{"formula": "C8H2F4O4", "sg": "C2/m", "case": "at 4.5 GPa", "xc": "rVV10", "calculated smallest direct gap [eV]": 3.881}
{"formula": "Hg2MgSTe2", "sg": "I-4m2", "case": "+1% biaxial strain in the (110) plane, other dimensions held", "xc": "B3PW91", "calculated smallest direct gap [eV]": 1.210}
{"formula": "AgHgS", "sg": "Ima2", "xc": "r2SCAN+D3(BJ)", "remark": "doubtful: two programs disagree under rev-vdW-DF2", "calculated smallest direct gap [eV]": 1.355}
{"formula": "ThRhAs", "sg": "F-43m", "case": "at the lattice parameters of ThRhSb", "xc": "revM06", "calculated smallest direct gap [eV]": 2.104}
{"formula": "Bi2Sb2STe5", "sg": "P2/m", "case": "+1.5% biaxial strain in the (001) plane, other dimensions held", "xc": "HSE06+D3", "calculated smallest direct gap [eV]": 0.488, "energy relative to the unstrained cell [meV/atom]": 4.039, "mean in-plane stress, positive in tension [GPa]": 1.301}
{"formula": "C5H6O2", "sg": "P21/c", "case": "at 3 GPa", "xc": "BEEF-vdW", "calculated smallest direct gap [eV]": 2.775}
{"formula": "Be₃ZnS₂Te₂", "sg": "P3m1", "xc": "HSE", "calculated smallest direct gap [eV]": 1.722}
{"formula": "BaPd2S4", "sg": "P21/m", "xc": "HSE", "calculated smallest direct gap [eV]": 2.095}
{"formula": "MgZnSn2P4O16", "sg": "C2/m", "xc": "r2SCAN+rVV10", "calculated smallest direct gap [eV]": 3.703}
{"formula": "montroydite (HgO)", "sg": "Pnma", "case": "-2.4% uniaxial strain along [010], other dimensions held", "xc": "DD-r2SCANH", "calculated smallest direct gap [eV]": 2.726, "median energy of the optical transitions [eV]": 6.932}
{"formula": "C₈H₆I₄", "sg": "P-1", "xc": "DFT-LDA", "calculated smallest direct gap [eV]": 2.418}
{"formula": "In₄Al₂P₅As", "sg": "P3m1", "case": "-1.6% biaxial strain parallel to (0001)", "xc": "GGA-PBEsol", "calculated smallest direct gap [eV]": 0.683}
{"formula": "SnGeO₄", "sg": "Cmmm", "case": "+1.2% biaxial strain parallel to (100)", "xc": "GW (G₀W₀@HSE06)", "calculated smallest direct gap [eV]": 3.479}
{"formula": "CsSbTe₂", "sg": "R3m", "case": "under +3.6% shear between [0001] and [11-20]", "xc": "HSE", "calculated smallest direct gap [eV]": 1.659, "energy relative to the unstrained cell [meV/atom]": 2.418, "shear stress [GPa]": 0.548}
{"formula": "sulfur", "sg": "C2/c", "case": "-0.75% biaxial strain parallel to (100)", "xc": "HSE06+D3", "calculated smallest direct gap [eV]": 3.417, "hole mass (harmonic mean over directions) [m_e]": 2.240, "energy relative to the unstrained cell [meV/atom]": 0.115, "mean in-plane stress, positive in tension [GPa]": -0.057}
{"formula": "tetragonal cesium lead triiodide", "xc": "HSE", "calculated smallest direct gap [eV]": 2.112}
{"formula": "C₆H₂Ga₂Cl₂O₄", "sg": "P-1", "xc": "r²SCAN", "calculated smallest direct gap [eV]": 1.703}
{"formula": "Ba₄SiBr₄", "sg": "C2/m", "case": "at the lattice parameters of Ba₄SiCl₄", "xc": "HSE", "calculated smallest direct gap [eV]": 0.575}
{"formula": "C₂H₄N₄", "sg": "Cc", "xc": "B3LYP", "calculated smallest direct gap [eV]": 6.823}
{"formula": "CS₁₄", "sg": "R-3m", "case": "1.5 GPa", "xc": "r2SCAN+D4", "calculated smallest direct gap [eV]": 2.642}
{"formula": "Cd₃Zn₃Se₅Te", "sg": "P3m1", "xc": "BLYP", "calculated smallest direct gap [eV]": 0.362}
{"formula": "CuNbO₃", "sg": "C2/m", "xc": "GGA-PBEsol", "calculated smallest direct gap [eV]": 1.138, "observed": "smallest direct gap 2.09 eV (powder, diffuse reflectance)"}
{"formula": "C26H26Cl2N2S3", "sg": "P-1", "xc": "HSE06+D3(BJ)", "calculated smallest direct gap [eV]": 1.554}
{"formula": "SnO", "sg": "Pca21", "case": "+3% uniaxial strain along [100], other dimensions held", "xc": "SCAN+rVV10", "calculated smallest direct gap [eV]": 2.125, "observed": "unstrained SnO (P4/nmm): smallest direct gap 2.5 eV"}